DFT results

When HfPtS4 (space group P2/m) (+1.5% biaxial strain in the (100) plane, other dimensions held) is calculated with MS2, the electron effective mass is 0.46 mₑ.
When Au2TaNbS6 (space group Pmc21) is calculated with MACE-MPA-0 (machine-learned potential) (remark: doubtful: it relaxed to a cell whose proportions differ from the given one's by over 8%), the lowest Γ-point phonon frequency excluding acoustic modes (imaginary reported as negative) is -25.24 1/cm.
We ran MACE-MPA-0 (machine-learned potential) on β-HGaO$_{2}$ (pressurized to 10 GPa) and found that its average volume per atom is 7.7 A^3/atom. Experimentally, HGaO2 (Pnma) at ambient pressure has a volume of 8.19 Å³/atom (diffraction).
We ran BLYP on Hf$_{3}$Sn$_{3}$N$_{8}$ (space group #146) and found that its electron effective mass is 0.29 mₑ.
We ran r²SCAN on TiMoSe4 (space group P-6m2) (+1.5% uniaxial strain along [0001]) and found that its density of states within about 0.2 eV of the Fermi energy is 0.146 states/eV per atom.
We ran GW (G0W0 from PBE) on AlBN$_{2}$ (space group #156) (sheared by +1.5% between the [1$\bar{1}$00] and [11$\bar{2}$0] axes) and found that its calculated bandgap energy is 5.61 eV.
When MnSe (manganese(II) selenide) (space group #225) (in the unit cell of MnS) is calculated with LDA (VWN), the density of states within about 0.2 eV of the Fermi energy is 0.743 states/eV per atom, the average Fermi velocity is 5.387 10⁵ m/s, the spin polarisation in the vicinity of the Fermi level is -34.35 % and the highest spin magnetic moment among all atomic sites is 3.604 Bohr magnetons.
We ran GGA-PBEsol on PdNi (space group R-3m) (+2% biaxial strain in the (0001) plane) and found that its strain perpendicular to the (0001) plane is -1.441 %.
When TiWN$_{2}$ (space group #25) is calculated with GGA-PBEsol, the mass per unit volume is 11.11 g/cc, the mean nearest-neighbour distance is 2.137 Å, the cell length a is 2.774 Å, the b lattice parameter is 2.845 Å, the lattice constant c is 4.918 Å and the mean distance d$_{avg}$ of the 6 nearest atoms from the Ti site is 2.149 Å.
We ran rSCAN on LaAlH$_{6}$ (space group #166) ((0001) biaxial strain, ε = +1%) and found that its strain-induced change in total energy is 0.312 meV per atom and its average in-plane stress (tensile positive) is 1.564 GPa.
When Si$_{2}$GeN$_{4}$ (space group #1) (uniaxial [010] strain of +1%, laterally clamped) is calculated with HSE06@PBE, the calculated E$_{g}$^dir is 5.205 eV.
When Fe2NF (space group R-3m) is calculated with GGA-PBEsol, the density of states within about 0.2 eV of the Fermi energy is 0.628 states/eV per atom, the average Fermi velocity is 2.250 10⁵ m/s, the spin polarisation in the vicinity of the Fermi level is -49.84 % and the highest spin magnetic moment among all atomic sites is 1.409 Bohr magnetons.
We ran SevenNet-0 (machine-learned potential) on Pb$_{6}$OS$_{5}$ (space group #12) and found that its bulk modulus is 38 GPa.
When YAlO3 (space group R-3c) is calculated with MS2 (remark: doubtful: it includes the strain energy of another functional's geometry), the ΔH$_{f}$ is -3.41 eV/atom. Experimentally, YAlO3 (perovskite, Pnma) has a formation enthalpy of -1813.4 kJ/mol (298 K).
When SrNb$_{2}$C$_{2}$ (space group #10) ((001) biaxial strain, ε = -3%) is calculated with r²SCAN, the density of states within about 0.2 eV of the Fermi energy is 0.585 states/eV per atom, the strain-induced change in total energy is 20.20 meV per atom and the average in-plane stress (tensile positive) is -5.872 GPa.
We ran GGA-PBE on Cu$_{2}$Co$_{3}$Ni$_{3}$ (space group #166) (pressurized to 10 GPa) and found that its average volume per atom is 10.7 A^3/atom.
When ordered In$_{0.5}$Ga$_{0.25}$Al$_{0.25}$As (space group #25) ((100) biaxial strain, ε = +0.5%) is calculated with PET-OMat-S (machine-learned potential), the average volume per atom is 26.7 A^3/atom.
When a sheet of ReSSe is calculated with GGA-PBE, the WF is 4.44 eV.
We ran GGA-PBEsol on Ga$_{4}$Al$_{2}$Sb$_{2}$PN$_{3}$ (space group #6) and found that its average volume per atom is 18.2 A^3/atom.
We ran r2SCAN+rVV10 on ordered PbSi$_{0.5}$Ge$_{0.5}$N$_{2}$ (space group #156) and found that its calculated bandgap energy is 1.20 eV.
When MgHfBi$_{2}$ (space group #166) is calculated with DFT-LDA, the ΔH$_{f}$ is -0.13 eV/atom.
We ran PBE0@PBE on ZrSn$_{3}$S$_{8}$ (space group #12) (uniaxial [010] strain of +1%, laterally clamped) (remark: doubtful: the k-points may have missed a band edge, or a crossing of bands) and found that its calculated bandgap energy is 1.57 eV.
When L12 YPt$_{3}$ is calculated with r2SCAN+rVV10, the density of states within about 0.2 eV of the Fermi energy is 0.659 states/eV per atom and the average Fermi velocity is 4.325 10⁵ m/s.
We ran WC on zinc-blende tungsten mononitride (remark: doubtful: it includes the strain energy of another functional's geometry) and found that its E − E$_{WZ}$ is 290.2 meV per atom.